{"compound": "SnPt₅Si", "space_group": "P4/mmm", "method": "DFT (LDA)", "volume [Å³ per atom]": 16}
{"compound": "ErTlTe₂", "space_group": "R3̄m", "method": "HISS", "remark": "not the ground state; doubtful: the run may have ended in a false, metastable or unconverged electronic or spin state", "volume [Å³ per atom]": 34}
{"compound": "zinc-blende ZnS", "method": "PET-MAD-S 1.6 (machine-learned potential)", "volume [Å³ per atom]": 20, "observed": "volume 19.84 Å³/atom (diffraction)"}
{"compound": "BiSr₂H₂", "space_group": "I4/mmm", "method": "SevenNet-0 (machine-learned potential)", "remark": "doubtful: it relaxed to a cell whose proportions differ from the given one's by over 8%", "volume [Å³ per atom]": 24}